LDA (VWN) run on hexagonal manganese nickel germanide (MnNiGe) (No. 194), spins parallel finished: net magnetization = 0.84 μ_B/atom
LDA run on MnTe (P42/mnm) (remark: not the ground state) finished: net magnetization = 2.47 μ_B/atom
GGA-PBEsol run on rhombohedral cobalt aluminum selenide (Co3Al2Se6) (No. 146) finished: net magnetization = 0.43 μ_B/atom
WC run on monoclinic manganese titanium sulfide (Mn2TiS4) (No. 8), -0.8% biaxial strain in the (001) plane finished: net magnetization = 1.25 μ_B/atom
GGA-PBEsol run on tetragonal cobalt aluminum silicide (Co3Al2Si) (No. 123), spins ferromagnetic finished: net magnetization = 0.19 μ_B/atom
r²SCAN run on orthorhombic FePd (iron palladium) (No. 51) finished: net magnetization = 1.71 μ_B/atom [experiment: Fe0.5Pd0.5 (alloy, Fm-3m): saturation moment per atom 1.604 μB]
HSE run on TlCdCrI6 (P312) finished: net magnetization = 0.33 μ_B/atom
LDA run on hexagonal BaCF2MnO3 (No. 176), spins ferromagnetic finished: net magnetization = 0.62 μ_B/atom
PBEsol+SOC run on hexagonal rhenium cobalt germanide (ReCoGe) (No. 189) finished: net magnetization = 0.14 μ_B/atom
LDA+U run on orthorhombic ClCr2ISe2 (No. 25), +2% biaxial strain in the (001) plane finished: net magnetization = 1.01 μ_B/atom
LDA run on rhombohedral BiFeO3 (bismuth iron oxide) (No. 160) finished: net magnetization = 0.77 μ_B/atom [experiment: BiFeO3 (perovskite): saturation moment per atom 0.01 μB (in a saturating field, 5 K, weak ferromagnetism of canted antiferromagnet, epitaxial film, SQUID magnetometry)]
r²SCAN run on Pt3Ni3Cd2 (Pmmm), spins ferromagnetic finished: net magnetization = 0.31 μ_B/atom
BEEF-vdW run on orthorhombic Cu2MnS4Sb (No. 42), spins up-up-down finished: net magnetization = 0.16 μ_B/atom
mBEEF run on CoPt2Zn (P4mm) finished: net magnetization = 0.52 μ_B/atom
SOGGA run on tetragonal ClO4Sb2Sm (No. 123) finished: net magnetization = 0.62 μ_B/atom
r²SCAN run on RaCrF6 (R-3m) finished: net magnetization = 0.25 μ_B/atom
mBEEF run on rhombohedral W-Co-Cu compound W2Co3Cu (No. 166) finished: net magnetization = 0.94 μ_B/atom
HSE run on monoclinic CmS2 (No. 11), -1.6% uniaxial strain along [001] finished: net magnetization = 0.00 μ_B/atom
rVV10 run on trigonal S7SeSn3V (No. 156), -1% biaxial strain in the (0001) plane finished: net magnetization = 0.09 μ_B/atom
MS-PBEl run on tetragonal lanthanum manganese titanium silicide (LaMnTiSi2) (No. 119) (remark: doubtful) finished: net magnetization = 0.34 μ_B/atom
GGA-PBEsol run on orthorhombic Co2O6PSb (No. 63) (remark: not the ground state) finished: net magnetization = 0.60 μ_B/atom
HSE run on Ba2MnGa2O6 (R-3m) finished: net magnetization = 0.27 μ_B/atom
HSE run on orthorhombic Ru-Pt-Mn compound Ru2PtMn (No. 47) finished: net magnetization = 0.00 μ_B/atom
HSE run on trigonal calcium cobalt niobium oxide (Ca3CoNb2O9) (No. 164) finished: net magnetization = 0.20 μ_B/atom